| crystal | symmetry | functional | result | measured |
|---|---|---|---|---|
| greigite (triiron tetrasulfide) | - | r2SCAN | max. atomic moment 3.44 μ_B; spontaneous magnetization 0.38 T; unsigned degree of spin polarisation at EF 95 %; min(E_non-FM) − EFM -328 meV per magnetic atom | ordered moment = 3 μB (for Fe, 10 K, neutron powder diffraction), saturation moment per atom = 0.5343 μB (powder, 5 K, magnetometry) |
| Na₃GdI₆ | C2/m, monoclinic | PBE | max. atomic moment 6.91 μ_B; spontaneous magnetization 0.20 T; min(E_non-FM) − EFM 0.0 meV per magnetic atom | - |